DFT results

Compound & Space group & Functional & Share of its atoms other than O and H that dissolve or leave as gas at pH 1 and 0.8 V [%] & Volume of the solids with oxygen that it turns into at pH 1 and 0.8 V, over its own & Driving force to decompose in water at pH 1 and 0.8 V [eV per atom] \\
\hline
TlPd3Se5 & P31m & a Pourbaix diagram (r2SCAN, with tabulated energies of ions and oxides) & 67 & 0.4 & 0.25 \\